vdW-DF3-opt2 predicts that CaScCu2Al2 (P-3m1) has a calculated energy band gap of 0.00 eV.
DSH gives ordered LiCl0.5Br0.5 (R-3m, rhombohedral) a calculated energy band gap of 7.71 eV.
vdW-DF-cx gives RuNi3Al4 (P4/mmm, tetragonal) a calculated energy band gap of 0.00 eV.
DD-RSH-CAM predicts that Ba4Cl3FAt4 (I-42m, tetragonal) has a calculated energy band gap of 5.10 eV.
r2SCAN meta-GGA predicts that Ca2MgTeS2 (C2/c, monoclinic) has a calculated energy band gap of 2.60 eV.
evGW0@PBEsol predicts that Rb2CaCd2Te4 (C2/m) has a calculated energy band gap of 2.37 eV.
v2-sregTM gives PtNiIrAl3 (P4mm, tetragonal) a calculated energy band gap of 0.00 eV.
DD-r2SCANH gives Ga3B4P7 (I-4m2) (at 6 GPa) a calculated energy band gap of 1.01 eV.
BEEF-vdW gives YPd (Cmcm, orthorhombic) a calculated energy band gap of 0.00 eV.
DFT-LDA gives ordered Ge0.25Si0.75 (P-6m2, hexagonal) (-3% biaxial strain in the (0001) plane, other dimensions held) a calculated energy band gap of 0.16 eV.
DFT-LDA gives Co3Ga2Ge2 (Immm) a calculated energy band gap of 0.00 eV.
HSEsol predicts that MnCr2Se4 (P-1) (remark: doubtful) has a calculated energy band gap of 1.37 eV.
HSE12 gives GaBNP (Pmc2_1, orthorhombic) a calculated energy band gap of 1.61 eV.
GGA-PBEsol predicts that Fr5CuO2Se (P4/mmm, tetragonal) has a calculated energy band gap of 0.31 eV.
r2SCAN+D3(BJ)-ATM predicts that Sr2AlNbO6 (Fm-3m) (-0.8% uniaxial strain along [110]) has a calculated energy band gap of 3.47 eV.
r2SCAN meta-GGA predicts that TaW3Mo4 (Pmmm, orthorhombic) has a calculated energy band gap of 0.00 eV.
HSE06 hybrid DFT predicts that Sr2MnZnO2Se2 (Cm, monoclinic) has a calculated energy band gap of 2.77 eV.
DFT-LDA predicts that Sr2IrH5 (I4mm) (+3.6% uniaxial strain along [001], other dimensions held) has a calculated energy band gap of 0.58 eV.
r2SCAN+SOC predicts that WAlO4 (Cmmm, orthorhombic) (-1% biaxial strain in the (001) plane) has a calculated energy band gap of 0.00 eV.
HSE06 hybrid DFT gives Ba3In2As4 (C2/c, monoclinic) a calculated energy band gap of 1.37 eV.
DFT-LDA gives NaSbS3 (Cmc2_1, orthorhombic) a calculated energy band gap of 0.00 eV.
HSE06 hybrid DFT predicts that FePbF6 (R-3, rhombohedral) (on the lattice of FeSnF6) (remark: doubtful) has a calculated energy band gap of 0.55 eV.
HSE06 hybrid DFT gives SrLaAu2P2 (P-3m1) (-3.6% uniaxial strain along [11-20]) a calculated energy band gap of 0.00 eV.
HSE06 hybrid DFT predicts that ordered Sn0.125Si0.875 (P3m1, trigonal) (+3.6% biaxial strain in the (0001) plane, other dimensions held) (remark: doubtful) has a calculated energy band gap of 0.26 eV.
AM05 gives V2Rh3Ir3 (P-6m2, hexagonal) a calculated energy band gap of 0.00 eV.
revPBE0 predicts that Sr2OTe (P4/nmm, tetragonal) (on the lattice of Ba2OTe) has a calculated energy band gap of 3.62 eV.
r2SCAN meta-GGA gives W3SnS7Se (P3m1, trigonal) a calculated energy band gap of 0.00 eV.
B3PW91 predicts that MgZn5S5Se (Cm, monoclinic) has a calculated energy band gap of 3.49 eV.
evGW0@r2SCAN gives V4IBr7 (P3m1) (remark: not the ground state) a calculated energy band gap of 4.19 eV.
HSE06 hybrid DFT predicts that YIn2AlN4 (Pmm2, orthorhombic) has a calculated energy band gap of 1.90 eV.
M06-SX gives ordered Ga0.4Al0.6N (Imm2, orthorhombic) (at 5 GPa) a calculated energy band gap of 4.78 eV. As measured, Ga0.4Al0.6N (alloy, P63mc) has a band gap of 5.0 eV (film, 10 K, band-edge photoluminescence peak).
DFT-LDA gives Ni2CuGa4 (I4/mmm, tetragonal) a calculated energy band gap of 0.00 eV.